First-principles data

| formula | symmetry | case | experiment | functional | remark | result |
|---|---|---|---|---|---|---|
| GeMoN2S | P3m1 | - | - | HSE | - | net magnetic moment μ 0.0 μB/atom |
| Ta<sub>9</sub>WGa<sub>6</sub>C<sub>2</sub> | #149 | (11-22) surface | - | r²SCAN | - | γ<sub>surf</sub> 2.5 J/m^2 |
| Be<sub>3</sub>TeSe<sub>2</sub> | #44 | - | - | r²SCAN+rVV10 | - | calculated direct gap E<sub>g</sub>^dir 2.41 eV |
| NdNiGe<sub>2</sub> | #63 | - | - | r²SCAN, from the Fermi surface | - | average plasma frequency 4.38 eV |
| Hf<sub>3</sub>CO<sub>4</sub> | #63 | - | - | DD-r²SCANH with spin-orbit coupling | - | DD-r²SCANH direct–fundamental gap difference E<sub>g</sub>,dir − E<sub>g</sub> 0.30 eV |
| CsCu<sub>2</sub>VTe<sub>4</sub> | #5 | temperature: 600, bands: hse06, carriers: holes, doping: 19 | - | strained cells' stresses (r²SCAN+rVV10) | - | longitudinal elastic constant supplied to AMSET 38 GPa |
| Cs2Rb2Se | R-3m | - | - | r²SCAN | - | net magnetic moment μ 0.0 μB/atom |
| Cs<sub>2</sub>SnSbF | #160 | - | - | r²SCAN+rVV10 | - | formation energy -1.4 eV atom⁻¹ |
| MgBe5N4 | R3m | - | - | r²SCAN | - | bulk modulus B 203 GPa |
| LiScAl<sub>2</sub> | #225 | (111) surface | - | r²SCAN+rVV10 | - | vacuum work function 3.8 eV |
| RbAu | #225 | (100) surface | - | r²SCAN+rVV10 | - | γ<sub>surf</sub> 0.2 J/m^2 |
| RaSnF6 | R-3 | - | - | r²SCAN | - | average volume per atom 15 Å³/atom |
| ordered AlSb<sub>0.5</sub>P<sub>0.5</sub> | #115 | temperature: 300 | - | Boltzmann equation in PET-MAD, on a structure that the potential relaxed and DFT didn't | - | mean lattice thermal conductivity κ<sub>L</sub> at 300 K (BTE, machine learning potential) 39.38 W/(m K); κ<sub>ph</sub> at 300 K along the most thermally conductive direction, from the BTE using a machine learning potential (MLP) 41.72 W/(m K); lowest directional lattice thermal conductivity at 300 K from the Boltzmann transport equation with a machine-learning interatomic potential 34.69 W/(m K); max-to-min anisotropy ratio of the phonon thermal conductivity at 300 K from BTE calculations with a machine-learned force field 1.20; orientation-averaged phonon thermal conductivity at 300 K excluding phonon-isotope scattering (BTE with MLIP force constants) 40.30 W/(m K); mean ratio of phonon linewidth to phonon frequency at 300 K from the Boltzmann equation with MLIP force constants 0.39 % |
| AgHg<sub>2</sub>AlSe<sub>4</sub> | #121 | - | - | HSE06+D3 | - | formation energy -0.5 eV atom⁻¹ |
| Al9O12(NO2)F2 | P1 | - | - | BSE on r²SCAN | - | N K-edge linear dichroism 22.66 Mb; BSE core-exciton binding energy of the first N K-edge peak 7.9 eV |
| Hf<sub>5</sub>Mo<sub>3</sub>O | #123 | (111) surface | - | GGA-PBEsol | perhaps lowered by a distortion | γ<sub>surf</sub> 2.2 J/m^2 |
| Cs<sub>4</sub>OCl<sub>2</sub> | #65 | - | - | r²SCAN+rVV10 | - | bulk modulus B 12 GPa |
| CdSb2Se2S2 | Pnma | - | - | r²SCAN+D4 | - | D<sub>calc</sub> 5.36 g/cm³; decomposition energy (negative if stable) 25 meV atom⁻¹ |
| AlHF<sub>2</sub> | #15 | (100) surface | - | r²SCAN | - | γ<sub>surf</sub> 0.7 J/m^2 |
| CaWO4 | P2/c | - | CaWO4 (I41/a): volume = 13.02 Å³/atom (298 K, diffraction) | r²SCAN | - | average volume per atom 13 Å³/atom |
| LiLaYAuO<sub>6</sub> | #4 | - | - | r²SCAN | - | net magnetic moment μ 0.0 μB/atom |
| FeIrSb5Te | C2/m, #12 | - | - | GGA-PBEsol | - | average volume per atom 24 Å³/atom |
| KSbSe2 | Cc | - | - | r²SCAN+rVV10 | - | net magnetic moment μ 0.0 μB/atom |
| Ba6HfO8 | Fm-3m | temperature: 300 | - | Boltzmann equation in PET-MAD, on a structure that the potential relaxed and DFT didn't | - | fractional contribution of the wave-like channel to κ<sub>ph</sub> at T = 300 K from the BTE using a machine-learning potential (MLP) 26.32 %; Γ<sub>4ph</sub>/Γ<sub>total</sub> of heat-carrying modes (300 K, BTE, ML potential) 8.5 %; phonon MFP at 50% of cumulative κ<sub>L</sub> at 300 K from the Boltzmann transport equation with an MLIP 3.5 nm; a-axis lattice thermal conductivity at 300 K (BTE, machine-learned potential) 1.63 W/(m K); κ<sub>ph</sub>,b (300 K, MLIP + BTE) 1.63 W/(m K); κ<sub>L</sub> along c at 300 K (MLIP-BTE) 1.63 W/(m K) |